We ran PET-OMat-S (machine-learned potential) on beta-AlNi and found that its shear modulus (Hill average) is 73.51 GPa and its Young's modulus (Hill average) is 190.8 GPa. Experimentally, AlNi (Pm-3m) has a shear modulus of 71.5 GPa (polycrystal, 295 K) and a Young's modulus of 188 GPa (polycrystal, 298 K).
When Li2GaAlGe2 (R3m) is calculated with DFT-PBE, the shear modulus (Hill average) is 44.64 GPa, the Young's modulus (Hill average) is 104.8 GPa, the elastic constant C11 is 115.7 GPa, the elastic constant C12 is 22.83 GPa, the elastic constant C13 is 21.11 GPa and the elastic constant C33 is 119.8 GPa.